Simulation summary

HSE06@PBE predicts that monoclinic Al$_{2}$Zr$_{2}$O$_{7}$ (C2/m) has a theoretical minimum direct band gap of 5.538 eV.
r2SCAN predicts that orthorhombic Ga$_{3}$PSb$_{2}$ (Imm2) (-3.6% biaxial strain in the (010) plane) has a maximum distance from Ga to its first-shell neighbors of 2.638 Å and a lattice strain perpendicular to the (010) planes of 2.204 %.
PBEsol+SOC predicts that tetragonal BaNi$_{2}$P$_{2}$ (I4/mmm) (-2% biaxial strain in the (001) plane) has a theoretical VBM–CBM gap of 0.0 eV. In the lab, unstrained BaNi2P2 (I4/mmm) shows a band gap of 0 eV (a metal, no gap).
LDA gives hexagonal WMoS$_{2}$Se$_{2}$ (P-6m2) (+1% uniaxial strain along [1-100]) a theoretical minimum direct band gap of 1.221 eV. Experimentally, WMoS2Se2 (alloy, P63/mmc) has an optical gap of 1.74 eV (nanostructure, UV-Vis absorbance).
GFN1-xTB (tight binding) gives orthorhombic Al$_{3}$PAs$_{2}$ (Cmc2$_{1}$) (-1.5% uniaxial strain along [010]) an elastic strain energy of 1.323 meV per atom and a longitudinal stress in uniaxial tension (+) or compression (−) of -1.310 GPa.
PBE predicts that monoclinic MgH$_{4}$O$_{2}$Cl$_{2}$ (C2/m) (+1.12% shear strain between [001] and [010]) (remark: without LO-TO splitting) has a top zone-centre optical mode of 3496 cm⁻¹.
PET-OMat-S (machine-learned potential) predicts that monoclinic Y$_{3}$In$_{4}$N$_{7}$ (C2/m) has an incompressibility of 151 GPa.
LDA gives tetragonal ditantalum silicide (Ta$_{2}$Si) (I4/mcm) (remark: without LO-TO splitting) a top zone-centre optical mode of 441 cm⁻¹.